4H hexagonal Ag by RPBE -> a 2.976 Å, lattice constant c 9.749 Å; vs measured: a = 2.886, c = 10 Å (diffraction)
NaCl-type GaN with 8.33% Li and 8.33% Nb substitution on the cation sublattice, stress-free, one quasi-random Ga40Li4Nb4N48 cell by r2SCAN+rVV10 (remark: not checked against measurements) -> lattice constant a 4.241 Å
vacancy-compensated layered hexagonal Al0.67Sc0.33N (buckling fixed at zero, 12.5 cation% Be, 4.17% of N sites vacant), stress-free, one quasi-random Al26Sc16Be6N46 cell by GGA-PBEsol (remark: not checked against measurements) -> lattice constant a 3.411 Å, c 4.279 Å
rock salt AlN with Zn on 25% of the cation sites and Hf on 25% of the cation sites, stress-free, one quasi-random Al24Zn12Hf12N48 cell by r²SCAN (remark: not checked against measurements) -> lattice constant a 4.283 Å
wurtzite GaN containing 33.3 at.% gadolinium relative to total cations, (0001) film at +3% biaxial strain, one quasi-random Ga32Gd16N48 cell by LDA (remark: not checked against measurements) -> lattice constant a 3.474 Å, c 5.133 Å
cubic Li2PdIn [F-43m] by RPBE -> a 6.490 Å
TiO2:Al,Ta (rutile, 2 Al_Ti + 2 Ta_Ti in 8 f.u.), lowest arrangement found, stress-free, space group Imma, the ideal rutile cell's axes a ≤ b by r2SCAN+rVV10 (remark: not checked against measurements) -> a 4.577 Å, unit-cell dimension b 4.577 Å, lattice constant c 2.954 Å, V per formula unit 30.94 Å3, max(abs(α − 90°), abs(β − 90°), abs(γ − 90°)) 0.2 deg
wurtzite Al0.75Sc0.25N containing 2.08 at.% gadolinium relative to total cations, stress-free, one quasi-random Al35Sc12GdN48 cell by HSE06 (remark: not checked against measurements) -> lattice constant a 3.235 Å, c 5.019 Å